Simulation summary

| formula | symmetry | system | functional | remark | result | lab value |
|---|---|---|---|---|---|---|
| PbSe | - | nanosheet | PBEsol | - | average nearest-neighbor distance ⟨d$_{NN}$⟩ 2.787 angstrom; z$_{max}$ − z$_{min}$ of the atomic positions 2.825 angstrom; lattice parameter a 4.323 angstrom; avg. NN distance at the Pb site (5 neighbors) 3.003 angstrom | - |
| ScLaBiAlO6 | R3 | - | CHGNet 0.3.0 (machine-learned potential) | without LO-TO splitting | top zone-centre optical mode 656 1/cm | - |
| tetragonal AlCo$_{2}$Nb | P4/mmm | - | r2SCAN | - | elastic constant C$_{12}$ 100.4 GPa; elastic constant C$_{13}$ 140.8 GPa; elastic constant C$_{33}$ 271.7 GPa; elastic constant C$_{44}$ 113.3 GPa; maximum atom-resolved spin moment 1.203 μ_B; isotropic Poisson ratio (VRH) 0.279 | AlCo2Nb (Fm-3m): ordered moment 0.67 μB (for Co) |
| rhombohedral GaP | R$\bar{3}$m | biaxially strained by +1.5% in the (0001) plane | PBEsol | without LO-TO splitting | top zone-centre optical mode 453 1/cm | unstrained GaP (zinc blende, F-43m): highest zone-centre phonon 367.3 cm⁻¹ (300 K, Raman scattering) |
| monoclinic Al$_{5}$CoCu | Cm | - | BLYP | - | average DOS within approximately ±0.2 eV of the Fermi level 0.357 states/eV per atom | - |
| rhombohedral Mg$_{2}$O$_{6}$SiTi | R3 | - | HSE06 | - | calculated minimum direct band gap 5.255 eV | - |
| tetragonal S$_{2}$Sn | P4$_{2}$/nmc | - | LDA+SOC | - | volume 24 Å3/atom | - |
| W2SeTe3 | - | sheet, +0.75% biaxial strain in its plane | PBEsol | doubtful | ionization potential (IP) 4.6 eV | - |